trigonal PoBiBr (P3m1), two-dimensional crystal, N = 3 layers
functional: PET-MAD-S 1.6+D3(BJ) (machine-learned potential)
cleaving energy: 0.41 J m-2

tetragonal Ba₂HfS₂Se₂ (I4/mmm), (001)-oriented surface, 16.2 Å slab
functional: sX-LDA
calculated minimum direct band gap: 1.031 eV

orthorhombic Sc₂Pt₄AlGe (Amm2)
functional: HSE06
electronic density of states near the Fermi level (within about 0.4 eV): 0.217 states/eV per atom

monoclinic Sc₄TiO₄Se₄ (C2/m), (100)-oriented surface, 19.7 Å slab
functional: r2SCAN
work function φ: 4.00 eV

monoclinic WPt₂Ni₂ (C2/m)
functional: PBEsol+DMFT
largest long-lived d-shell local moment in the paramagnetic state: 0.099 Bohr magnetons
largest instantaneous d-shell magnetic moment: 1.035 Bohr magnetons

orthorhombic Y₆Ru₅Ag (Immm), (001)-oriented surface, 7.2 Å slab
functional: r2SCAN
calculated band gap: 0.00 eV

post-perovskite MgGeO₃
functional: DD-RSH-CAM
calculated band gap: 6.40 eV
experimental value: MgGeO3 (Pbca): optical gap 5.68 eV (polycrystal, 295 K, diffuse reflectance)

Y2V2O7 (C2/m), (110) surface, 10.7 Å film
functional: r2SCAN
electron affinity: 2.75 eV

monoclinic Tl₄ZrS₄ (C2/m), zinc at the thallium position (4-fold site), substituted fraction x = 1/12
functional: LDA
remark: doubtful: it includes the strain energy of another functional's geometry
substitution energy: 0.80 eV

monoclinic Ti₃Nb₂Ru₅ (P2/m), (110)-oriented surface, 8.4 Å slab
functional: HISS
work function φ: 3.58 eV

tetragonal Sc₂Pt₉Ni (P4/mmm), silver at the platinum position (site 1 of 4), substituted fraction x = 1/18
functional: PBEsol+DMFT
largest long-lived d-shell local moment in the paramagnetic state: 0.480 Bohr magnetons
largest instantaneous d-shell magnetic moment: 1.067 Bohr magnetons

trigonal TiHf₂C₂N (P3m1), neutral carbon vacancy (next to 3 Hf and 3 Ti), 24-site supercell, all Δμ = 0 relative to the elemental phases
functional: PBEsol
energy of formation: 1.41 eV